First-principles data

compound  symmetry  system  theory  result  expt.
C2 Hf1 Si1  P3m1  -  PET-OMat-S (machine-learned potential)  atomic volume 13 Å³ per atom  -
Ba1 Nb2 O6 Sr1  P4/mmm  +2% biaxial strain in the (100) plane  SevenNet-l3i5 (machine-learned potential)  atomic volume 14 Å³ per atom  -
Na2HPO4  P21  +0.5% uniaxial strain along [010]  DFT (PBEsol)  atomic volume 11 Å³ per atom  -
Ga5 In2 P7  R3m  +3% uniaxial strain along [1-100]  PET-OMAD-S+D3(BJ) (machine-learned potential)  atomic volume 21 Å³ per atom  -
CaAl2Si2-type BaCd2As2  P-3m1  -  hybrid DFT (HSE06)  theoretical smallest direct gap 0.874 eV  band gap 0.73 eV (powder, photoluminescence)
low cristobalite (SiO2)  -  +1.2% uniaxial strain along [100]  DFT (PBEsol)  atomic volume 15 Å³ per atom  unstrained SiO2 (P41212): volume 14.27 Å³/atom (diffraction)
Bi1 Co1 Te1  P2/m  +2.4% uniaxial strain along [100]  PET-MAD-S 1.6 (machine-learned potential)  E_strain 3.319 meV atom⁻¹; stress along the uniaxial loading direction (positive for tension) 1.938 GPa  -
O6 Pb1 Sr1 Ti2  P4mm  on the lattice of BaSrTi2O6  PW91  theoretical band gap 1.8 eV  Pb0.5Sr0.5TiO3 (alloy): optical gap 3.55 eV (film)